Computed values

Task: estimate the r2SCAN+rVV10 result for anorpiment (arsenious sulfide) in P-1.
Answer: volume per atom 24.7 Å³ per atom
Experiment gives it a volume of 24.42 Å³/atom (diffraction).

Task: estimate the r²SCAN result for SbOBr in P4/nmm.
Answer: volume per atom 20.8 Å³ per atom

Task: estimate the r²SCAN result for orthorhombic barium aluminum telluride BaAl$_{4}$Te$_{7}$ in Pmn2$_{1}$.
Answer: volume per atom 34.6 Å³ per atom

Q: What does r2SCAN+rVV10 give for trigonal La$_{2}$GeI$_{2}$ in P-3m1?
A: The volume per atom is 37.7 Å³ per atom.
In experiments on it, the volume is 37.29 Å³/atom (diffraction).

Q: What does GGA-PBEsol give for Ti3In in Pm-3n?
A: The volume per atom is 17.4 Å³ per atom.

Task: estimate the HSE06+D3 result for hexagonal bismuth(III) bromide in P6$_{3}$/m.
Answer: volume per atom 29.7 Å³ per atom
In the lab, BiBr3 (C2/m) shows a volume of 36.37 Å³/atom (diffraction).

Task: estimate the r2SCAN+rVV10 result for monoclinic calcium palladium iodide CaPd$_{2}$I$_{6}$ in C2/m.
Answer: volume per atom 35.5 Å³ per atom

Q: What does r2SCAN+rVV10 give for orthorhombic barium bismuth nitride Ba$_{2}$BiN in Cmcm?
A: The volume per atom is 30.4 Å³ per atom.

Q: What does r2SCAN+rVV10 give for cubic K3Bi in Fm-3m?
A: The volume per atom is 38.8 Å³ per atom.
As measured, K3Bi (P63/mmc) has a volume of 45.17 Å³/atom (diffraction).

Q: What does r²SCAN give for tetragonal strontium lanthanum fluoride Sr$_{2}$LaF$_{7}$ in I4?
A: The volume per atom is 15.0 Å³ per atom.

Task: estimate the r2SCAN+rVV10 result for monoclinic cadmium tin fluoride CdSnF$_{4}$ in Pc.
Answer: volume per atom 14.3 Å³ per atom

Task: estimate the r2SCAN+U result for tetragonal lithium nickel manganese oxide LiNi$_{2}$MnO$_{4}$ in I4/mmm.
Answer: volume per atom 9.1 Å³ per atom

Q: What does GGA-PBE give for tetragonal titanium molybdenum carbide TiMo$_{2}$C in I4/mmm?
A: The volume per atom is 13.6 Å³ per atom.

Q: What does r²SCAN give for cubic lithium zirconium ruthenium germanide LiZrRuGe in F-43m?
A: The volume per atom is 15.1 Å³ per atom.

Task: estimate the GGA-PBE result for tetragonal cesium indium arsenide CsIn$_{2}$As$_{2}$ in I4/mmm.
Answer: volume per atom 34.1 Å³ per atom

Q: What does GGA-PBE give for cubic Y$_{2}$PtAu intermetallic in Fm-3m?
A: The volume per atom is 22.4 Å³ per atom.

Task: estimate the r2SCAN+D4 result for trigonal bismuth gallium telluride Bi$_{2}$Ga$_{2}$Te$_{5}$ in P-3m1.
Answer: volume per atom 33.4 Å³ per atom

Q: What does r²SCAN give for cherepanovite (rhodium monoarsenide)?
A: The volume per atom is 15.6 Å³ per atom.
Measurements on RhAs (Pnma) find a volume of 15.09 Å³/atom (diffraction).

Task: estimate the r²SCAN result for rhombohedral thorium protactinium carbide ThPaC$_{2}$ in R-3m.
Answer: volume per atom 17.8 Å³ per atom

Task: estimate the r2SCAN+rVV10 result for tetragonal strontium hydride bromide in P4/nmm.
Answer: volume per atom 21.3 Å³ per atom
As measured, it has a volume of 21.99 Å³/atom (diffraction).

Q: What does r2SCAN+rVV10 give for orthorhombic technetium phosphide TcP$_{2}$ in Pnnm?
A: The volume per atom is 15.0 Å³ per atom.

Task: estimate the r2SCAN+rVV10 result for tetragonal copper monoiodide.
Answer: volume per atom 26.1 Å³ per atom
Measurements on CuI (F-43m) find a volume of 27.74 Å³/atom (diffraction).

Task: estimate the r²SCAN result for hexagonal zirconium beryllium carbide ZrBeC in P-6m2.
Answer: volume per atom 10.4 Å³ per atom

Q: What does r2SCAN+U give for La2CoFeO6 in C2/m?
A: The volume per atom is 11.8 Å³ per atom.

Q: What does r2SCAN+rVV10 give for tetragonal ZnGa$_{4}$ intermetallic in P4/mmm?
A: The volume per atom is 18.2 Å³ per atom.

Q: What does r2SCAN+rVV10 give for double perovskite Ca$_{2}$TiSiO$_{6}$?
A: The volume per atom is 10.1 Å³ per atom.
When it is measured, the volume is 10.17 Å³/atom (diffraction).

Task: estimate the r2SCAN+rVV10 result for LiSr2MnH6 in P-3m1.
Answer: volume per atom 10.9 Å³ per atom

Task: estimate the r²SCAN result for rhombohedral La$_{8}$Pt$_{7}$ intermetallic in R-3 (nonmagnetic calculation).
Answer: volume per atom 27.5 Å³ per atom

Q: What does r2SCAN+rVV10 give for orthorhombic lithium titanium sulfide Li$_{2}$TiS$_{3}$ in Fddd?
A: The volume per atom is 16.1 Å³ per atom.

Task: estimate the r2SCAN+rVV10 result for PbSn2Se3 in Cmc21.
Answer: volume per atom 27.6 Å³ per atom

Task: estimate the r²SCAN result for Cu3Au-type TiZn$_{3}$.
Answer: volume per atom 14.6 Å³ per atom
Measurements on it find a volume of 15.20 Å³/atom (diffraction).

Task: estimate the r²SCAN result for trigonal Ti$_{2}$Fe$_{3}$Sn intermetallic in P-3m1 (nonmagnetic calculation).
Answer: volume per atom 13.2 Å³ per atom